Compound  Symmetry  experiment  Functional  Result
Br3 Rh1  C2/m  -  r2SCAN+rVV10  mh* along the heaviest direction 3.11 m₀; energy separation between the highest and second-highest valence bands at the VBM k-point 0.41 eV; minimum energy separation to the next conduction band for states near the CBM 0.04 eV; smallest energy separation to the next band among states near the valence band maximum 0.15 eV; electron effective mass along the lightest in-plane direction 1.95 m₀; in-plane m*e,max/m*e,min 1.0
Cs2 O7 Sr1 V2  R-3m  -  r2SCAN  mh* along the heaviest direction 30.45 m₀; energy separation between the highest and second-highest valence bands at the VBM k-point 0.19 eV; minimum energy separation to the next conduction band for states near the CBM 0.00 eV; smallest energy separation to the next band among states near the valence band maximum 0.01 eV
glaserite-type Tl2MoO4  -  -  r2SCAN  mh* along the heaviest direction 2.71 m₀; energy separation between the highest and second-highest valence bands at the VBM k-point 0.77 eV; minimum energy separation to the next conduction band for states near the CBM 0.14 eV; smallest energy separation to the next band among states near the valence band maximum 0.44 eV
Br6 S2 Sn5  C2/m  -  r2SCAN+rVV10  mh* along the heaviest direction 9.55 m₀; energy separation between the highest and second-highest valence bands at the VBM k-point 0.18 eV; minimum energy separation to the next conduction band for states near the CBM 0.61 eV; smallest energy separation to the next band among states near the valence band maximum 0.08 eV; mean effective mass m* of the heavier charge carrier 1.21 m₀
As1 Cu1 P2 Si2  Cc  -  r2SCAN+rVV10  mh* along the heaviest direction 1.63 m₀; energy separation between the highest and second-highest valence bands at the VBM k-point 0.35 eV; minimum energy separation to the next conduction band for states near the CBM 0.27 eV; smallest energy separation to the next band among states near the valence band maximum 0.27 eV; mean effective mass m* of the heavier charge carrier 0.38 m₀; contrast between electron and hole directions 9.0
Ruddlesden-Popper Ba2SnO4  -  -  r2SCAN  mh* along the heaviest direction 2.66 m₀; energy separation between the highest and second-highest valence bands at the VBM k-point 0.73 eV; minimum energy separation to the next conduction band for states near the CBM 1.11 eV; smallest energy separation to the next band among states near the valence band maximum 0.15 eV
Cl1 I1 Sn1  Pnma  -  r2SCAN+rVV10  mh* along the heaviest direction 1.954 m₀; energy separation between the highest and second-highest valence bands at the VBM k-point 0.00 eV; limited electron DOS mass 1.29 m₀
H6 In1 K2 Rh1  Fm-3m  -  r2SCAN  mh* along the heaviest direction 0.08 m₀; energy separation between the highest and second-highest valence bands at the VBM k-point 2.03 eV; minimum energy separation to the next conduction band for states near the CBM 0.00 eV; smallest energy separation to the next band among states near the valence band maximum 1.93 eV; n-type Fermi surface complexity factor Nv*K* 67.9
Bi1 Ca1 O6 Sb1  P312  -  r2SCAN  mh* along the heaviest direction 9.61 m₀; energy separation between the highest and second-highest valence bands at the VBM k-point 0.41 eV; minimum energy separation to the next conduction band for states near the CBM 3.33 eV; smallest energy separation to the next band among states near the valence band maximum 0.12 eV
Ac1 O4 Sb1  I4_1/a  -  r2SCAN  mh* along the heaviest direction 8.10 m₀; energy separation between the highest and second-highest valence bands at the VBM k-point 0.00 eV; minimum energy separation to the next conduction band for states near the CBM 1.97 eV; smallest energy separation to the next band among states near the valence band maximum 0.00 eV
I1 Mg2 Sb1  R-3m  -  r2SCAN+rVV10  mh* along the heaviest direction 14.93 m₀; energy separation between the highest and second-highest valence bands at the VBM k-point 0.00 eV; minimum energy separation to the next conduction band for states near the CBM 2.08 eV; smallest energy separation to the next band among states near the valence band maximum 0.00 eV; limited electron DOS mass 0.51 m₀
Mg2CdAs2  P-3m1  -  r2SCAN+rVV10  mh* along the heaviest direction 1.76 m₀; energy separation between the highest and second-highest valence bands at the VBM k-point 0.50 eV; minimum energy separation to the next conduction band for states near the CBM 1.55 eV; smallest energy separation to the next band among states near the valence band maximum 0.24 eV; mean effective mass m* of the heavier charge carrier 0.43 m₀
Ca2BeSi2O7  P-421m  -  r2SCAN  mh* along the heaviest direction 14.82 m₀; energy separation between the highest and second-highest valence bands at the VBM k-point 0.15 eV; minimum energy separation to the next conduction band for states near the CBM 1.29 eV; smallest energy separation to the next band among states near the valence band maximum 0.00 eV; energy separation between the CBM and the opposite-spin conduction band edge 0.00 eV; magnitude of the exchange splitting of the valence band edge 0.00 eV
LaGaN2  I-42d  -  r2SCAN  mh* along the heaviest direction 3.13 m₀; energy separation between the highest and second-highest valence bands at the VBM k-point 0.59 eV; minimum energy separation to the next conduction band for states near the CBM 0.85 eV; smallest energy separation to the next band among states near the valence band maximum 0.42 eV
Ca2CuZn2P3  P63/mmc  -  r2SCAN  mh* along the heaviest direction 2.55 m₀; energy separation between the highest and second-highest valence bands at the VBM k-point 0.00 eV; minimum energy separation to the next conduction band for states near the CBM 0.00 eV; smallest energy separation to the next band among states near the valence band maximum 0.00 eV; n-type Fermi surface complexity factor Nv*K* 4.4
Br6 Cu2 Te1  R-3  -  r2SCAN+rVV10  mh* along the heaviest direction 7.24 m₀; energy separation between the highest and second-highest valence bands at the VBM k-point 0.25 eV; minimum energy separation to the next conduction band for states near the CBM 0.17 eV; smallest energy separation to the next band among states near the valence band maximum 0.00 eV; average in-plane mh* 3.35 m₀
anti-K2NiF4-type Ca4Bi2O  -  -  r2SCAN+rVV10  mh* along the heaviest direction 0.61 m₀; energy separation between the highest and second-highest valence bands at the VBM k-point 0.00 eV; minimum energy separation to the next conduction band for states near the CBM 0.38 eV; smallest energy separation to the next band among states near the valence band maximum 0.00 eV; mean effective mass m* of the heavier charge carrier 0.37 m₀
Ag1 I4 Sb1  P2/m  -  r2SCAN+rVV10  mh* along the heaviest direction 13.5 m₀; energy separation between the highest and second-highest valence bands at the VBM k-point 0.45 eV; minimum energy separation to the next conduction band for states near the CBM 0.66 eV; smallest energy separation to the next band among states near the valence band maximum 0.27 eV; heaviest directional mass among electrons and holes 13.5 m₀; larger of the electron and hole density-of-states effective masses 2.89 m₀
stannite Cu2ZnSiTe4  I-42m  -  r2SCAN  mh* along the heaviest direction 0.44 m₀; density of states effective mass of holes mdh 0.98 m₀; energy separation between the highest and second-highest valence bands at the VBM k-point 0.00 eV; smallest energy separation to the next band among states near the valence band maximum 0.00 eV; n-type Fermi surface complexity factor Nv*K* 2.0
Cl9 Cs3 Ge1 Mn2  P6_3/mmc  -  r2SCAN+rVV10  mh* along the heaviest direction 4.85 m₀; energy separation between the highest and second-highest valence bands at the VBM k-point 0.07 eV; minimum energy separation to the next conduction band for states near the CBM 0.00 eV; smallest energy separation to the next band among states near the valence band maximum 0.00 eV; energy separation between the CBM and the opposite-spin conduction band edge 0.00 eV; magnitude of the exchange splitting of the valence band edge 0.00 eV
Ba1 Mn2 P2  I4/mmm  -  r2SCAN  mh* along the heaviest direction 1.56 m₀; energy separation between the highest and second-highest valence bands at the VBM k-point 0.22 eV; minimum energy separation to the next conduction band for states near the CBM 0.18 eV; smallest energy separation to the next band among states near the valence band maximum 0.03 eV
As2 Hg1 O6  P-31m  -  r2SCAN+rVV10  mh* along the heaviest direction 1.30 m₀; energy separation between the highest and second-highest valence bands at the VBM k-point 0.00 eV; minimum energy separation to the next conduction band for states near the CBM 3.88 eV; smallest energy separation to the next band among states near the valence band maximum 0.00 eV
NaGeAs  P63mc  -  r2SCAN+rVV10  mh* along the heaviest direction 3.29 m₀; energy separation between the highest and second-highest valence bands at the VBM k-point 0.85 eV; minimum energy separation to the next conduction band for states near the CBM 0.91 eV; smallest energy separation to the next band among states near the valence band maximum 0.59 eV; mean effective mass m* of the heavier charge carrier 0.38 m₀; contrast between electron and hole directions 23.7
defect chalcopyrite CdGa2S4  I-4  hole mass 0.59 m_e (single crystal, 10 K, analysis of measured exciton spectra)  r2SCAN  mh* along the heaviest direction 1.39 m₀; energy separation between the highest and second-highest valence bands at the VBM k-point 0.02 eV; minimum same-k energy spacing from the lowest conduction band to the next near the conduction band minimum 1.17 eV; smallest energy separation to the next band among states near the valence band maximum 0.00 eV; energy separation between the CBM and the opposite-spin conduction band edge 0.00 eV; magnitude of the exchange splitting of the valence band edge 0.00 eV
Cl1 Cs1 I2 Sn1  Pmc2_1  -  r2SCAN+rVV10  mh* along the heaviest direction 0.27 m₀; energy separation between the highest and second-highest valence bands at the VBM k-point 1.25 eV; minimum energy separation to the next conduction band for states near the CBM 0.37 eV; smallest energy separation to the next band among states near the valence band maximum 1.11 eV; energy separation between the CBM and the opposite-spin conduction band edge 0.00 eV; magnitude of the exchange splitting of the valence band edge 0.00 eV
beta-TeO3  -  -  r2SCAN  mh* along the heaviest direction 4.04 m₀; min[E_VB1(k) − E_VB2(k)] for the top two valence bands near the VBM 0.10 eV; minimum energy separation to the next conduction band for states near the CBM 4.98 eV
P4 Zn1  P4_12_12  -  r2SCAN  mh* along the heaviest direction 1.03 m₀; energy separation between the highest and second-highest valence bands at the VBM k-point 0.24 eV; minimum energy separation to the next conduction band for states near the CBM 0.00 eV; smallest energy separation to the next band among states near the valence band maximum 0.00 eV; energy separation between the CBM and the opposite-spin conduction band edge 0.00 eV; magnitude of the exchange splitting of the valence band edge 0.00 eV
Hg1 Nb1 O3  P-3  -  r2SCAN+rVV10  mh* along the heaviest direction 3.77 m₀; energy separation between the highest and second-highest valence bands at the VBM k-point 1.00 eV; minimum energy separation to the next conduction band for states near the CBM 0.88 eV; smallest energy separation to the next band among states near the valence band maximum 0.91 eV; energy separation between the CBM and the opposite-spin conduction band edge 0.00 eV; magnitude of the exchange splitting of the valence band edge 0.00 eV
Br3 In1 Pb1  R3c  -  r2SCAN  mh* along the heaviest direction 2.089 m₀; energy separation between the highest and second-highest valence bands at the VBM k-point 0.37 eV; mean effective mass m* of the heavier charge carrier 1.79 m₀; electron–hole mass asymmetry (larger mean mass divided by smaller) 1.92
Na3Ba3Bi2Sb  P-62m  -  r2SCAN+rVV10  mh* along the heaviest direction 0.88 m₀; energy separation between the highest and second-highest valence bands at the VBM k-point 0.32 eV; minimum energy separation to the next conduction band for states near the CBM 0.13 eV; smallest energy separation to the next band among states near the valence band maximum 0.22 eV; mean effective mass m* of the heavier charge carrier 0.37 m₀; contrast between electron and hole directions 1.8
Mn1 Nb1 O4  I4_1md  -  r2SCAN+rVV10  mh* along the heaviest direction 17.32 m₀; energy separation between the highest and second-highest valence bands at the VBM k-point 0.25 eV; minimum energy separation to the next conduction band for states near the CBM 0.00 eV; smallest energy separation to the next band among states near the valence band maximum 0.00 eV
Ga1 O7 Sb1 Y2  Imma  -  r2SCAN  mh* along the heaviest direction 4.53 m₀; energy separation between the highest and second-highest valence bands at the VBM k-point 0.32 eV; minimum energy separation to the next conduction band for states near the CBM 1.32 eV; smallest energy separation to the next band among states near the valence band maximum 0.20 eV; energy separation between the CBM and the opposite-spin conduction band edge 0.00 eV; magnitude of the exchange splitting of the valence band edge 0.00 eV